First-principles data

Compound  Symmetry  Case  Functional  Remark  Result  expt.
HfPdPb  Cmcm  at 10 gigapascals  DFT-LDA  doubtful: the average over energy may be far from the value at the Fermi level itself, and can even change the other way  DOS within ~0.4 eV of E<sub>F</sub> 0.554 states/eV per atom  -
hcp Ir  -  -  GGA-PBE  -  DOS within ~0.2 eV of E<sub>F</sub> 1.147 states/eV per atom  -
Li2TaSbO6  R3  at 12 GPa  GGA-PBE  without LO-TO splitting  ω<sub>max</sub>(Γ) 871 cm⁻¹  -
cubic perovskite PbTiO<sub>3</sub>  -  initialized in Pm-3m symmetry  GGA-PBE  -  average volume per atom 12.6 Å^3/atom  PbTiO3 (P4mm): volume = 12.66 Å³/atom (90 K, diffraction)
TaRhCo2  P4/mmm  -  AM05  -  DOS within ~0.2 eV of E<sub>F</sub> 0.847 states/eV per atom; ⟨v<sub>F</sub>⟩ 3.056 10⁵ m/s  -
WSi3O8  Pmm2  -  MACE-MPA-0 (machine-learned potential)  -  compression modulus 253 GPa  -
SbBN<sub>2</sub>  C2/m  -  rVV10  -  unit-cell parameter a 16.05 angstrom; lattice constant b 2.855 angstrom; c lattice constant 4.998 angstrom; calculated density 4.729 g/cm^3; mean nearest-neighbor separation 1.626 angstrom; β angle of the conventional unit cell 99.89 degrees  -
CoCuAl<sub>2</sub>  P4mm  -  MACE-MPA-0 (machine-learned potential)  -  ΔH<sub>f</sub> -0.22 eV/atom  -